First-principles data

- Mg3BN3 (space group P4/mmm): HSE06 a 3.076 Å, lattice constant c 7.859 Å, theoretical density 2.808 g/cc, mean nearest-neighbour distance 1.747 Å, distance from nitrogen to the closest atom in its first coordination shell 1.338 Å, maximum first-shell bond length around nitrogen 2.175 Å [expt.: Mg3BN3 (tetragonal, high-pressure phase): density = 2.8 g/cm³ (calculated from lattice parameters)]
- GeSnSTe (space group P4/mmm), under 4 GPa: r2SCAN a 4.153 Å, lattice constant c 5.717 Å, theoretical density 5.912 g/cc, mean nearest-neighbour distance 2.858 Å, distance from tin to the closest atom in its first coordination shell 2.858 Å, maximum first-shell bond length around tin 2.936 Å
- Hf2TiNi4Ge4 (space group Immm), +0.8% uniaxial strain along [010]: r2SCAN a 3.869 Å, unit-cell edge length b 6.466 Å, lattice constant c 12.71 Å, theoretical density 9.715 g/cc, mean nearest-neighbour distance 2.458 Å, distance from germanium to the closest atom in its first coordination shell 2.349 Å
- CCl3F3Si (space group C2/m): r²SCAN+D3(BJ) a 11.70 Å, unit-cell edge length b 9.228 Å, lattice constant c 6.142 Å, theoretical density 2.041 g/cc, mean nearest-neighbour distance 1.670 Å, interaxial angle β in the conventional cell 92.94 ° [expt.: a = 11.644, b = 9.383, c = 6.227 Å (single crystal, single-crystal X-ray diffraction, on the paper's own axes)]
- C6H8N2Se2 (space group P21/c): r²SCAN+D3(BJ) (remark: doubtful: the k-mesh, or the interpolation on it, may be too coarse) a 3.765 Å, mean first-shell distance at the Se site 2.369 Å
- Hf3TiC2S2 (space group P-3m1), +1.2% (0001) biaxial strain: r2SCAN a 3.377 Å, lattice constant c 23.46 Å, theoretical density 9.628 g/cc, mean nearest-neighbour distance 2.358 Å, distance from titanium to the closest atom in its first coordination shell 2.217 Å, maximum first-shell bond length around titanium 2.217 Å
- Pd6CuAuIn2 (space group P-1): r2SCAN a 4.725 Å, unit-cell edge length b 7.637 Å, lattice constant c 9.465 Å, theoretical density 11.89 g/cc, mean nearest-neighbour distance 2.710 Å, distance from copper to the closest atom in its first coordination shell 2.673 Å
- YSc4GaN6 (space group P2/m), +3% [100] uniaxial strain: r2SCAN a 5.730 Å, unit-cell edge length b 3.186 Å, lattice constant c 7.864 Å, theoretical density 4.888 g/cc, mean nearest-neighbour distance 2.226 Å, distance from nitrogen to the closest atom in its first coordination shell 2.192 Å
- ZrTaS2Te2 (space group P3m1), -2.4% [1-100] uniaxial strain: r²SCAN+D3(BJ) a 3.602 Å, lattice constant c 12.84 Å, theoretical density 6.712 g/cc, mean nearest-neighbour distance 2.614 Å, distance from sulfur to the closest atom in its first coordination shell 2.483 Å, maximum first-shell bond length around sulfur 2.528 Å
- Ag4SF2 (space group I4/mmm): HSE06+D3 a 4.812 Å, lattice constant c 11.85 Å, theoretical density 6.071 g/cc, mean nearest-neighbour distance 2.199 Å
- CuGa2PS2 (space group I-4m2): HSE06 a 3.791 Å, lattice constant c 16.25 Å, theoretical density 4.239 g/cc, mean nearest-neighbour distance 2.326 Å, distance from sulfur to the closest atom in its first coordination shell 2.323 Å, maximum first-shell bond length around sulfur 2.324 Å
- TaNbB3 (space group Amm2), +1.5% [010] uniaxial strain: r2SCAN a 3.111 Å, unit-cell edge length b 3.352 Å, lattice constant c 19.37 Å, theoretical density 10.07 g/cc, mean nearest-neighbour distance 2.047 Å, distance from niobium to the closest atom in its first coordination shell 2.375 Å
- B2Cl3I3 (space group P-6): HSE06+D3 a 7.132 Å, lattice constant c 7.140 Å, theoretical density 2.686 g/cc, mean nearest-neighbour distance 1.922 Å, distance from chlorine to the closest atom in its first coordination shell 1.734 Å, maximum first-shell bond length around chlorine 1.734 Å
- RbKMgSnTe4 (space group I222): HSE06 a 7.356 Å, unit-cell edge length b 8.859 Å, lattice constant c 8.893 Å, theoretical density 4.458 g/cc, mean nearest-neighbour distance 3.003 Å
- GaS (space group R-3m): HSE06+D3 a 3.592 Å, lattice constant c 23.70 Å, theoretical density 3.830 g/cc, mean nearest-neighbour distance 2.329 Å, distance from gallium to the closest atom in its first coordination shell 2.329 Å, maximum first-shell bond length around gallium 2.449 Å [expt.: a = 3.605, c = 23.45 Å (3-layer polytype, powder X-ray diffraction); GaS (P63/mmc): density = 3.86 g/cm³ (298 K)]
- HfSnPtSe6 (space group R3), under 1 GPa: r²SCAN+D3(BJ) a 6.444 Å, lattice constant c 18.00 Å, theoretical density 7.435 g/cc, mean nearest-neighbour distance 2.562 Å
- Nb6Cr5Ni (space group Immm), -1.2% [001] uniaxial strain: r2SCAN a 4.405 Å, unit-cell edge length b 6.174 Å, lattice constant c 12.88 Å, theoretical density 8.305 g/cc, mean nearest-neighbour distance 2.635 Å, distance from nickel to the closest atom in its first coordination shell 2.675 Å
- CaAuBi (space group P63/mmc), at 2 GPa: r2SCAN a 4.756 Å, lattice constant c 8.026 Å, theoretical density 9.419 g/cc, mean nearest-neighbour distance 2.964 Å, distance from calcium to the closest atom in its first coordination shell 3.401 Å, maximum first-shell bond length around calcium 3.401 Å
- WRhNi2 (space group I4/mmm): r2SCAN a 3.658 Å, lattice constant c 7.472 Å, theoretical density 13.42 g/cc, mean nearest-neighbour distance 2.587 Å, distance from tungsten to the closest atom in its first coordination shell 2.587 Å, maximum first-shell bond length around tungsten 2.614 Å
- magnesium sesquicarbide (Mg2C3) (space group Pnnm), under 3 GPa: HSE06 a 5.234 Å, unit-cell edge length b 6.328 Å, lattice constant c 3.668 Å, theoretical density 2.314 g/cc, mean nearest-neighbour distance 1.658 Å, distance from carbon to the closest atom in its first coordination shell 1.317 Å [expt.: Mg2C3 (Pnnm): a = 5.279 Å (powder X-ray diffraction, on the paper's own axes); Mg2C3 (Pnnm) at ambient pressure: density = 2.204 g/cm³ (X-ray)]
- SnTe3 (space group P4/nmm): PBEsol a 4.400 Å, lattice constant c 12.79 Å, theoretical density 6.726 g/cc, mean nearest-neighbour distance 3.077 Å
- Hf2SnSSe5 (space group P3m1), +1% (0001) biaxial strain: HSE06+D3 a 3.779 Å, lattice constant c 18.84 Å, theoretical density 6.436 g/cc, mean nearest-neighbour distance 2.652 Å, distance from selenium to the closest atom in its first coordination shell 2.669 Å, maximum first-shell bond length around selenium 2.689 Å
- 2H-TaS2 (space group P63/mmc), +1% biaxial strain in the (0001) plane: r²SCAN+D3(BJ) a 3.352 Å, lattice constant c 12.07 Å, theoretical density 6.932 g/cc, mean nearest-neighbour distance 2.474 Å, distance from sulfur to the closest atom in its first coordination shell 2.474 Å, maximum first-shell bond length around sulfur 2.474 Å [expt.: unstrained TaS2 (2H, P63/mmc): a = 3.31, c = 12.07 Å; unstrained TaS2 (hexagonal, P63/mmc): density = 6.86 g/cm³]
- Ca2Sn4BiSb3 (space group Pm): PBEsol a 4.558 Å, unit-cell edge length b 4.564 Å, lattice constant c 13.28 Å, theoretical density 6.888 g/cc, mean nearest-neighbour distance 3.224 Å, interaxial angle β in the conventional cell 99.82 °